The (211) face of Sr$_2$YGa$_2$S$_6$F (#113) was studied in r2SCAN+rVV10, where its E$_{surf}$ equals 0.59 J/m^2.

Within PBEsol, Hf$_5$Au$_2$B$_8$ (#164) is found to have an E$_{form}$ of -0.92 eV atom⁻¹.

Pr$_3$RhTe$_4$ (#9) was studied in HSE06 (remark: 4f levels left out), where its calculated smallest direct band-gap energy E$_g$,dir equals 0.99 eV and its bandgap calculated with spin–orbit coupling (SOC) equals 0.94 eV.

Within optB86b-vdW, NaLi5MgTe4 (Pmmn) is found to have an E$_{form}$ of -0.97 eV atom⁻¹.

Within r2SCAN+rVV10, the neutral point defect $\mathrm{V_{Te}}$ in chalcopyrite LiInTe$_2$ (#122) is found to have a vacancy-induced Δμ$_{tot}$ of 0.00 μB.

KTaN2 (I-42d) was studied in r²SCAN, where its modulus of rigidity equals 30 GPa and its tensile modulus equals 76 GPa.

AgNbO4 (P-1) was studied in r²SCAN, where its magnetic moment per atom equals 0.00 μ_B/atom.

BaSnN$_2$ (#19) was studied in HSE06, where its calculated smallest direct band-gap energy E$_g$,dir equals 2.67 eV and its bandgap calculated with spin–orbit coupling (SOC) equals 2.62 eV.

ZrTiO$_4$ (#13) was studied in HSE06, where its calculated smallest direct band-gap energy E$_g$,dir equals 5.09 eV. In the lab, ZrTiO4 (alloy, Pbcn) shows a band gap of 3.65 eV (diffuse reflectance at room temperature).

Pb$_2$BeSi$_2$O$_7$ (#113) was studied in DD-r2SCANH with spin-orbit coupling, where its E$_g$^dir − E$_g$ (DD-r2SCANH) equals 0.33 eV.

Ra(NO$_3$)$_2$ (#205) was studied in r2SCAN+rVV10, where its average volume per atom equals 15.7 Å^3/atom.

Within r²SCAN, BaSrSc$_6$Ti$_2$Os$_6$Sb$_2$ (#99) is found to have a bulk elastic modulus of 72 GPa.

CsBe$_2$ScAl$_6$V$_2$O$_{18}$ (#166) was studied in HSE06, where its calculated energy gap equals 4.39 eV.

Within HSE06, K3AgSn2O6 (P21) is found to have a calculated energy gap of 2.62 eV.

Within r²SCAN, Na4Al3HSi3O12 (P-43n) is found to have an energy gain upon hole self-trapping of 1.23 eV and a self-trapped hole level depth of 2.46 eV.

Li$_3$Ti$_3$V$_5$Co$_8$Si$_8$ (#25) was studied in r²SCAN, where its calculated band gap volume deformation potential equals 0.03 eV, its hydrostatic pressure coefficient of E$_g$ equals -0.2 meV per GPa and its calculated volume deformation potential of the minimum direct band gap equals -0.69 eV.

Au2TeCl6 (C2/m) was studied in r2SCAN+rVV10, where its average volume per atom equals 29.8 Å^3/atom.

Within r2SCAN+rVV10, Sn$_3$O$_4$F$_4$ (#15) is found to have a modulus of rigidity of 36 GPa and a tensile modulus of 88 GPa.

Within HSE06, as a correction to r2SCAN+rVV10, the (001) face of Zn$_3$GaS$_4$Cl (#81) is found to have a HSE06 E$_{vac}$ − E$_{VBM}$ at the most stable surface of 8.75 eV and an electron affinity (EA) from the HSE06 hybrid functional of 5.61 eV.

Within r2SCAN+U, MgFe$_5$V$_6$O$_{24}$ (#1) is found to have a tensile modulus of 110 GPa.

Ta$_{14}$Te$_7$Se$_{19}$ (#146) was studied in r2SCAN+rVV10, where its average volume per atom equals 23.6 Å^3/atom.

Within r²SCAN, Ni$_{21}$Sn$_2$B$_6$ (#225) is found to have a ρ of 8.84 g/cm^3, an energy above the lowest-energy combination of other phases of -24 meV per atom, a cohesion energy of 5.14 eV atom⁻¹ and a density of states at the Fermi energy of 0.55 per eV per atom.

The (100) surface of Mg3Al2N4 (C2/c) was studied in r²SCAN, where its E$_{surf}$ equals 1.24 J/m^2.

The point defect $\mathrm{Cd_{In}}$ in TlInS$_2$ (#19) was studied in a hydrogen-like model (on r2SCAN+rVV10's band mass) (remark: a hydrogen-like estimate), where its dopant acceptor ionization energy E$_A$ − E$_V$ equals 0.04 eV and its distance of the deepest charge transition level from the closer band edge equals 0.04 eV.

Cu$_3$Zr$_2$N$_2$S$_3$ (#160) was studied in r²SCAN, where its bulk elastic modulus equals 120 GPa.

TiSn$_2$O$_6$ (#60) was studied in r²SCAN, where its modulus of rigidity equals 95 GPa and its tensile modulus equals 248 GPa.

Ca4YSbTe4 (I4/m) was studied in HSE06, where its calculated smallest direct band-gap energy E$_g$,dir equals 1.78 eV and its bandgap calculated with spin–orbit coupling (SOC) equals 1.09 eV.

Hg$_2$Ta$_2$O$_7$ (#74) was studied in HSE06, where its average volume per atom equals 13.1 Å^3/atom.

MnFeAs (P-62m) was studied in r²SCAN, where its average volume per atom equals 14.2 Å^3/atom. In experiments on it, the volume is 13.38 Å³/atom (diffraction).

The (10-12) face of Y$_2$ZrN$_3$ (#164) was studied in r²SCAN, where its E$_{surf}$ equals 1.27 J/m^2.

ZnHfN$_2$ (#186) was studied in r²SCAN, where its magnetic moment per atom equals 0.00 μ_B/atom.

Ba$_3$SnGe$_3$Se (#62) was studied in r²SCAN, where its magnetic moment per atom equals 0.00 μ_B/atom.